With MACE-MPA-0 (machine-learned potential), we obtain for LaNb2O8Y (C2, No. 5) a Voigt–Reuss–Hill shear modulus of 47.65 GPa and an isotropic Young's modulus in the Voigt–Reuss–Hill (VRH) scheme of 126.3 GPa.

With PBEsol, we obtain for Mn2FeNi3 (Pmmm) (-1% uniaxial strain along [100]) a longest Fe–neighbour distance in the first coordination sphere of 2.482 Å.

Calculations on a 2D form of HfSe2 with r2SCAN yield an ionization potential (IP) of 5.9 eV.

With PBEsol, we obtain for Ge2Si2TaW (C2/m, No. 12) ((010) biaxial strain, ε = +2%) an energy relative to the unstrained structure of 11.88 meV per atom and a ⟨σ∥⟩ (tension positive) of 6.477 GPa.

Calculations on CGePb2 (Pmn2_1, No. 31) with TPSS (remark: doubtful: it includes the strain energy of another functional's geometry) yield a formation energy from the elements of 1.0 eV atom⁻¹.

Calculations on GaIn2P3 (I-4m2, No. 119) (under biaxial strain of -3% in the (110) plane, other dimensions fixed) with WC yield a directional harmonic mean hole mass ⟨1/mh*⟩⁻¹ of 0.177 m0.

With LDA, we obtain for ZrCoP (F-43m) a computed lowest direct bandgap of 2.035 eV.

As measured, Se (P3221) has a shear modulus of 9 GPa, a Young's modulus of 23.4 GPa (hexagonal, isotropic average of single-crystal elastic constants, ultrasonics), a C11 of 18.6 GPa (trigonal, single crystal, 298 K), a C12 of 7.1 GPa (hexagonal, single crystal, 300 K) and a C13 of 26.2 GPa (hexagonal, single crystal, 300 K). With r2SCAN, we obtain for t-Se (remark: doubtful: it relaxed to a cell whose proportions differ from the given one's by over 8%) a Voigt–Reuss–Hill shear modulus of 7.76 GPa, an isotropic Young's modulus in the Voigt–Reuss–Hill (VRH) scheme of 19.72 GPa, an elastic tensor component C11 of 13.57 GPa, an elastic tensor component C12 of 5.44 GPa and an elastic tensor component C13 of 13.98 GPa.

Calculations on AlB3N4 (Pmm2, No. 25) (1 GPa) with HSE06+D3(BJ) yield a computed lowest direct bandgap of 4.071 eV.

Calculations on IrPd3 (P-6m2) (at 2 GPa) with PET-OMat-S (machine-learned potential) yield an average volume per atom of 15 Å³/atom.

With r2SCAN, we obtain for a 2D form of ordered In0.75Ga0.25Se0.75S0.25 (biaxial in-plane strain ε = +1.5%) (remark: doubtful) a directional harmonic mean hole mass ⟨1/mh*⟩⁻¹ of 3.520 m0.

With PBEsol, we obtain for ordered Zn0.5Cd0.5CO3 (R-3, No. 148) a formation energy from the elements of -1.4 eV atom⁻¹.

With PBEsol, we obtain for a sheet of BN an average two-dimensional elastic modulus E2D of 276.5 N/m.

Calculations on ordered Ta0.25Nb0.75N (P-6m2, No. 187) (+1.5% axial strain in the [0001] direction) with PBEsol yield an average volume per atom of 11 Å³/atom.

As measured, NiSnTi (F-43m) has a Poisson's ratio of 0.271 (half-Heusler, polycrystal, hot-pressed) and a Debye temperature of 417 K (calorimetric, low-temperature specific heat). Calculations on half-Heusler NiSnTi (F-43m, No. 216) with rSCAN yield a Poisson's ratio νH in the Hill approximation of 0.265, a longitudinal sound velocity vl (polycrystalline) of 5.740 km/s, a shear sound speed (polycrystalline) of 3.248 km/s and an elastic Debye temperature θD of 417.5 K.

With r2SCAN, we obtain for B2 AgSc (Pm-3m, No. 221) a near-Fermi-level density of states (DOS, window half-width ≈ 0.2 eV) of 0.727 states/eV per atom, an avg. Fermi velocity vF of 5.143 10⁵ m/s, a Voigt–Reuss–Hill shear modulus of 35.89 GPa, an isotropic Young's modulus in the Voigt–Reuss–Hill (VRH) scheme of 94.89 GPa, an elastic tensor component C11 of 120.4 GPa and an elastic tensor component C12 of 73.02 GPa.